DFT results

copper scandium oxide (No. 123) by PBEsol => density ρ 5.701 g cm⁻³, average nearest-neighbor distance ⟨dNN⟩ 2.023 Å, lattice parameter a 3.814 Å, length of lattice vector c 2.814 Å
β-tin(IV) nitride by PBEsol => density ρ 5.900 g cm⁻³, average nearest-neighbor distance ⟨dNN⟩ 2.029 Å, lattice parameter a 8.832 Å, length of lattice vector c 3.435 Å, ⟨dNN⟩ (Sn site, 4-fold coordination) 2.040 Å; vs experimental value: Sn3N4 (γ, spinel, Fd-3m): density 7.42 g/cm³
B-vanadium(V) oxide by PBE => density ρ 4.067 g cm⁻³, average nearest-neighbor distance ⟨dNN⟩ 1.707 Å, lattice parameter a 11.97 Å, b 4.702 Å, length of lattice vector c 5.425 Å, lattice parameter β (conventional cell) 103.3 °; vs experimental value: a = 11.972, b = 4.702, c = 5.325 Å (powder, X-ray diffraction, on the paper's own axes); V2O5 (Pmmn): density 3.357 g/cm³
Al₄PAs₂Sb (No. 25) by PBEsol => density ρ 3.595 g cm⁻³, average nearest-neighbor distance ⟨dNN⟩ 2.444 Å, lattice parameter a 4.065 Å, b 8.149 Å, length of lattice vector c 5.723 Å, ⟨dNN⟩ (Al site, 4-fold coordination) 2.491 Å
MoNbSeSTe₂ (No. 156) by rev-vdW-DF2 => density ρ 6.780 g cm⁻³, average nearest-neighbor distance ⟨dNN⟩ 2.602 Å, lattice parameter a 3.453 Å, length of lattice vector c 13.16 Å, ⟨dNN⟩ (Nb site, 6-fold coordination) 2.689 Å
HfSi4C5 (R3m) by PBEsol => density ρ 5.141 g cm⁻³, average nearest-neighbor distance ⟨dNN⟩ 1.912 Å, lattice parameter a 3.153 Å, length of lattice vector c 39.49 Å, ⟨dNN⟩ (Hf site, 4-fold coordination) 2.100 Å
CoPtB₂ (No. 31) by PBE => density ρ 11.88 g cm⁻³, average nearest-neighbor distance ⟨dNN⟩ 1.964 Å, lattice parameter a 3.021 Å, b 6.630 Å, length of lattice vector c 3.848 Å, ⟨dNN⟩ (Pt site, 7-fold coordination) 2.465 Å
NiPdSi₂ (No. 6) by PBEsol => density ρ 6.948 g cm⁻³, average nearest-neighbor distance ⟨dNN⟩ 2.328 Å, lattice parameter a 7.895 Å, b 3.393 Å, length of lattice vector c 7.926 Å, lattice parameter β (conventional cell) 95.00 °
NbVCSi (No. 160) by PBEsol => density ρ 6.032 g cm⁻³, average nearest-neighbor distance ⟨dNN⟩ 2.208 Å, lattice parameter a 3.008 Å, length of lattice vector c 19.38 Å, ⟨dNN⟩ (V site, 3-fold coordination) 2.013 Å
PtZrRb₄Br₁₂ (No. 164) by PBEsol => density ρ 4.418 g cm⁻³, average nearest-neighbor distance ⟨dNN⟩ 2.771 Å, lattice parameter a 7.349 Å, length of lattice vector c 12.76 Å, ⟨dNN⟩ (Zr site, 6-fold coordination) 2.612 Å
NiCu₂Ir (No. 156) by PBE => density ρ 12.38 g cm⁻³, average nearest-neighbor distance ⟨dNN⟩ 2.552 Å, lattice parameter a 2.635 Å, length of lattice vector c 16.86 Å, ⟨dNN⟩ (Cu site, 12-fold coordination) 2.621 Å
Ti₂SrSnO₆ (No. 123) by PBEsol => density ρ 5.562 g cm⁻³, average nearest-neighbor distance ⟨dNN⟩ 2.111 Å, lattice parameter a 5.516 Å, length of lattice vector c 3.906 Å, ⟨dNN⟩ (Sn site, 12-fold coordination) 2.766 Å
wurtzite SiGe by PBE => density ρ 3.788 g cm⁻³, average nearest-neighbor distance ⟨dNN⟩ 2.425 Å, lattice parameter a 3.953 Å, length of lattice vector c 6.527 Å, minimum distance from Si to any other atom 2.425 Å
Be₃Cd₅Te₈ (No. 8) by PBE => density ρ 5.463 g cm⁻³, average nearest-neighbor distance ⟨dNN⟩ 2.613 Å, lattice parameter a 29.02 Å, b 4.386 Å, length of lattice vector c 7.730 Å, lattice parameter β (conventional cell) 95.93 °
VW₂S₄Se₂ (No. 8) by PBE+D3(BJ) => density ρ 7.278 g cm⁻³, average nearest-neighbor distance ⟨dNN⟩ 2.399 Å, lattice parameter a 12.28 Å, b 3.200 Å, length of lattice vector c 9.449 Å, lattice parameter β (conventional cell) 120.0 °
YAg3B (Pm-3m) by PBEsol => density ρ 8.140 g cm⁻³, average nearest-neighbor distance ⟨dNN⟩ 2.393 Å, lattice parameter a 4.420 Å, ⟨dNN⟩ (Ag site, 2-fold coordination) 2.210 Å
lithium gallium sulfide (No. 115) by PBEsol => density ρ 2.945 g cm⁻³, average nearest-neighbor distance ⟨dNN⟩ 2.329 Å; vs experimental value: LiGaS2 (Pna21): density 2.94 g/cm³ (calculated X-ray density)
NiSrBaAsO₆ (No. 216), ε_[001] = +3%, uniaxial by PBEsol => density ρ 6.436 g cm⁻³, average nearest-neighbor distance ⟨dNN⟩ 2.064 Å, min. Ni–1NN distance 1.947 Å, longest Ni bond length in the first coordination shell 2.077 Å, avg. transverse strain εT -0.814 %
NiTaSi₂ (No. 25) by PBEsol => density ρ 9.002 g cm⁻³, average nearest-neighbor distance ⟨dNN⟩ 2.408 Å, lattice parameter a 3.496 Å, b 13.32 Å, length of lattice vector c 4.686 Å, d_avg (Ta site to first-shell neighbours) 2.797 Å
zinc telluride (No. 160) by PBEsol => density ρ 5.734 g cm⁻³, average nearest-neighbor distance ⟨dNN⟩ 2.627 Å, lattice parameter a 4.293 Å, length of lattice vector c 10.51 Å, minimum distance from Zn to any other atom 2.627 Å; vs experimental value: ZnTe (F-43m): density 5.636 g/cm³ (300 K)
Sn₄Pt₄YLa (No. 99) by PBEsol => density ρ 11.27 g cm⁻³, average nearest-neighbor distance ⟨dNN⟩ 2.759 Å, lattice parameter a 4.530 Å, length of lattice vector c 10.65 Å, d_avg (Sn site to first-shell neighbours) 2.643 Å
HTiS2 (Cmcm) by PBEsol => density ρ 3.198 g cm⁻³, average nearest-neighbor distance ⟨dNN⟩ 2.008 Å, lattice parameter a 3.419 Å, b 14.37 Å, length of lattice vector c 4.778 Å, ⟨dNN⟩ (Ti site, 6-fold coordination) 2.428 Å
cobalt(II) orthosilicate (No. 121) by LDA => density ρ 4.304 g cm⁻³, average nearest-neighbor distance ⟨dNN⟩ 1.715 Å, lattice parameter a 4.532 Å, length of lattice vector c 7.888 Å, ⟨dNN⟩ (Co site, 4-fold coordination) 1.913 Å; vs experimental value: Co2SiO4 (orthorhombic, Pnma): density 4.63 g/cm³ (298 K)
NbFeSn₂O₆ (No. 123) by PBEsol => density ρ 6.607 g cm⁻³, average nearest-neighbor distance ⟨dNN⟩ 2.080 Å, lattice parameter a 3.934 Å, length of lattice vector c 7.828 Å, ⟨dNN⟩ (Sn site, 12-fold coordination) 2.787 Å